PoGa2S4 (I4/m) / DFT (LDA) / average volume per atom 22.7 Å³/atom
NbMo2 (P4/nmm) / DFT-PBEsol / average volume per atom 16.0 Å³/atom
GaNbO4 (C2/m), +4.5% biaxial strain in the (010) plane / DFT-r2SCAN / average volume per atom 13.1 Å³/atom [lab value: unstrained GaNbO4 (C2): volume 12.59 Å³/atom (diffraction)]
Sr2AgCu (R3m) / MACE-MPA-0 (machine-learned potential) / average volume per atom 35.2 Å³/atom
TiV2TaC4 (Pmm2) / DFT-HSE06 / average volume per atom 9.6 Å³/atom
In5PBi2Sb2 (R3m) / MACE-MPA-0 (machine-learned potential) / average volume per atom 35.2 Å³/atom
CaScCu2Pb2 (P-3m1), (0001)-plane biaxial strain: +1.5% / HISS / average volume per atom 22.8 Å³/atom
Cd2PdPtH8 (C2/m) / PET-MAD-S 1.6 (machine-learned potential) / average volume per atom 10.1 Å³/atom
BSi2As (I-42d), -0.5% biaxial strain in the (100) plane / DFT (LDA) / average volume per atom 15.7 Å³/atom
ordered Nb0.5Ta0.5B (Pmc2_1) / SG4 / average volume per atom 11.2 Å³/atom
HgTe (F-43m) / DFT-r2SCAN / average volume per atom 35.6 Å³/atom [lab value: volume 33.70 Å³/atom (diffraction)]
TiPtSi (F-43m), (001)-plane biaxial strain: +1% / DFT-r2SCAN / average volume per atom 17.0 Å³/atom
ordered Sn0.25Ge0.75O2 (C2/m) / DFT-PBEsol / average volume per atom 10.1 Å³/atom
In4As3Bi (Amm2) / DFT-r2SCAN / average volume per atom 30.9 Å³/atom
Sr2IrNi2 (Immm) / DFT-r2SCAN / average volume per atom 20.8 Å³/atom
Y3Co2Ga (P4/mmm), -1.5% biaxial strain in the (001) plane / DFT-HSE06 / average volume per atom 21.1 Å³/atom
ordered Hf0.75Zr0.25O2 (P2/m) / DFT-HSE06 / average volume per atom 12.5 Å³/atom
Ta3Al2Si4 (C2) / DFT-r2SCAN / average volume per atom 15.0 Å³/atom
CaGaSi (Imma) / DFT-PBEsol / average volume per atom 18.7 Å³/atom
SrBi2ZrO6 (R-3) / DFT-r2SCAN / average volume per atom 16.4 Å³/atom
La2IrNi2 (Immm) / DFT-HSE06 / average volume per atom 19.6 Å³/atom
CuIn4Sb4S (R3m) / PET-OMat-S (machine-learned potential) / average volume per atom 32.5 Å³/atom
NaBiTe2 (R-3m) / DFT (LDA) / average volume per atom 31.2 Å³/atom
MgHg3S2Se2 (R-3m) / PET-OMAD-S (machine-learned potential) / average volume per atom 20.8 Å³/atom